Simulation summary

[SCAN+rVV10] Al2InNAs2 (space group I-4m2): cell volume per atom = 18.9 Å^3/atom
[SevenNet-0 (machine-learned potential)] magnesium yttrium scandium arsenide (MgY2ScAs) (space group P4/mmm): Voigt–Reuss–Hill shear modulus = 16.57 GPa, E_VRH = 44.66 GPa, elastic tensor component C11 = 111.8 GPa, elastic tensor component C12 = 15.88 GPa, elastic tensor component C13 = 14.25 GPa, elastic tensor component C33 = 128.9 GPa
[HSE06] MoWO6 (space group P4/n): formation energy from the elements = -1.98 eV/atom
[PBEsol] C54 TiGe2, -1% biaxial strain in the (001) plane: cell volume per atom = 15.3 Å^3/atom; vs observed: unstrained TiGe2 (Fddd): volume = 15.97 Å³/atom (diffraction)
[rVV10] tin tungsten sulfide (SnWS4) (space group P1): cell length a = 3.431 Å, unit cell dimension b = 6.222 Å, c = 6.512 Å, mass density = 5.434 g/cm3, mean nearest-neighbour (NN) spacing = 2.463 Å, mean nearest-neighbour (NN) distance of tin for a coordination number of 6 = 2.760 Å
[HSE06] silver cobalt tin sulfide (Ag2CoSnS4) (space group I-42m): cell length a = 5.506 Å, c = 12.15 Å, mass density = 4.702 g/cm3, mean nearest-neighbour (NN) spacing = 2.410 Å, shortest bond length from S to its first coordination sphere = 2.347 Å, largest S–ligand distance in the first coordination shell = 2.561 Å
[PET-MAD-S 1.6 (machine-learned potential)] BaMgPt2Si (space group I-4m2): cell volume per atom = 21.0 Å^3/atom
[r2SCAN0] ordered InP0.4As0.6 (space group Cm), at 3 GPa: calculated bandgap = 1.93 eV; vs observed: InP0.4As0.6 (alloy, F-43m): band gap = 0.79 eV (film, 77 K, photoluminescence)
[r²SCAN] In3Al3P5Bi (space group Cm) (remark: without LO-TO splitting): maximum zone-center phonon frequency (no LO-TO splitting) = 428 cm-1
[PET-OMat-S+D3(BJ) (machine-learned potential)] hafnium sulfide (HfS2) (space group R-3m) (remark: without LO-TO splitting): maximum zone-center phonon frequency (no LO-TO splitting) = 332 cm-1; vs observed: HfS2 (P-3m1): highest zone-centre phonon = 338 cm⁻¹ (Raman at room temperature)
[HSE06] indium gallium aluminum nitride (InGa3AlN5) (space group R3m): calculated minimum direct band gap = 1.969 eV
[PET-OMat-S (machine-learned potential)] intermetallic Ba2Au2Zn (space group Immm): Voigt–Reuss–Hill shear modulus = 11.12 GPa, E_VRH = 29.73 GPa, Poisson's ratio (Voigt–Reuss–Hill average) = 0.336, polycrystalline longitudinal sound velocity = 2.401 km/s, isotropic aggregate VS = 1.193 km/s, Debye temperature (elastic) = 126.6 K
[PBEsol] intermetallic Pd2Pt2Al (space group C2/m), on the lattice of Ni2Pt2Al: mean nearest-neighbour (NN) spacing = 2.577 Å, mean bond length between the Pd site and its 12 nearest neighbours = 2.631 Å
[DD-r2SCANH] MgCd3Se4 (space group P-43m): calculated bandgap = 2.34 eV
[PET-MAD-S 1.6 (machine-learned potential)] magnesium cadmium palladium silicide (MgCd3Pd6Si2) (space group R3m) (remark: doubtful: the cell and its end members may not have kept one structure): ΔE_mix vs. R-3m Mg2Pd3Si and R-3m Cd2Pd3Si = -5.690 meV atom⁻¹
[r²SCAN] intermetallic PdPtAgIn (space group I4/mmm): softest optical mode frequency at q = 0 (negative if unstable) = 81.05 cm-1
[r²SCAN] intermetallic TiNi2 (space group Fd-3m), -1.6% uniaxial strain along [001]: softest optical mode frequency at q = 0 (negative if unstable) = -32.80 cm-1
[HSE06] sodium tin oxide (Na2SnO3) (space group C2/c): calculated bandgap = 3.68 eV
[HISS+SOC] La2Y3Ta2O12 (space group C2/m) (remark: doubtful: a missing or small moment may come from starting with too little spin, or none): DOS near EF (about ±0.4 eV) = 0.079 states/eV per atom
[HSE06] NaPSe2 (space group R-3m): calculated bandgap = 0.94 eV
[SG4] intermetallic V5Ru (space group Cmmm), -1.5% biaxial strain in the (100) plane: cell volume per atom = 12.8 Å^3/atom
[r²SCAN] orthorhombic PbCsBr3, +0.8% uniaxial strain along [010]: energy relative to the unstrained structure = 0.144 meV atom⁻¹, longitudinal stress in uniaxial tension (+) or compression (−) = 0.149 GPa
[LDA] L10 FeNi, -3% uniaxial strain along [100]: net spin moment = 1.39 Bohr magnetons per atom; vs observed: unstrained FeNi (alloy, Fm-3m): saturation moment per atom = 1.64 μB (magnetic induction)
[MACE-MPA-0 (machine-learned potential)] RhCoIr2Ba2B4 (space group C222): bulk modulus B0 = 82 GPa
[LDA] intermetallic Mg3Cu2In (space group P4/mmm), +1.5% biaxial strain in the (001) plane, other dimensions held: DOS near EF (about ±0.2 eV) = 0.302 states/eV per atom
[LDA] Al4Se3S2 (space group C2/m), on the lattice of In4Se3S2: calculated bandgap = 0.00 eV
[HISS] Pd2YLaMg2Si4 (space group C222): DOS near EF (about ±0.4 eV) = 0.194 states/eV per atom, maximum zone-centre vibrational frequency of the computational cell = 465.2 cm-1, ΔE_mix vs. I-4m2 MgLaPdSi2 and I-4m2 MgYPdSi2 = 9.854 meV atom⁻¹
[PET-OMAD-S (machine-learned potential)] ordered PtAs0.5P1.5 (space group P2_1): Debye temperature (elastic) = 412.1 K
[PBEsol] scheelite-type CaMoO4 (space group I41/a): elastic tensor component C33 = 126.8 GPa, elastic tensor component C44 = 33.00 GPa, Poisson's ratio (Voigt–Reuss–Hill average) = 0.306, polycrystalline longitudinal sound velocity = 5.498 km/s, isotropic aggregate VS = 2.905 km/s, Debye temperature (elastic) = 413.4 K; vs observed: C33 = 126.5 GPa (tetragonal, single crystal, 298 K), C44 = 36.9 GPa (tetragonal 4/m, single crystal), Poisson's ratio = 0.286 (tetragonal, single crystal, 298 K, Hill average of single-crystal constants, adiabatic, ultrasonic pulse), longitudinal speed of sound = 5.601 km/s (tetragonal, single crystal, 298 K, Hill average of single-crystal constants, adiabatic, ultrasonic pulse), transverse speed of sound = 3.066 km/s (tetragonal, single crystal, 298 K, Hill average of single-crystal constants, adiabatic, ultrasonic pulse), Debye temperature = 432.8 K (298 K, from elastic constants, Hill average from single-crystal elastic constants, ultrasonic pulse)
[RPA@r2SCAN] magnesium gallium hafnium oxide (MgGa2HfO6) (space group R3): formation energy from the elements = -2.75 eV/atom
[PBEsol] calcium tin lead telluride (Ca3Sn2PbTe6) (space group C2/m), -0.5% biaxial strain in the (001) plane (remark: without LO-TO splitting): maximum zone-center phonon frequency (no LO-TO splitting) = 171 cm-1
[r²SCAN] Sn2Si2CGe3 (space group Amm2), at 4 GPa: softest optical mode frequency at q = 0 (negative if unstable) = 44.94 cm-1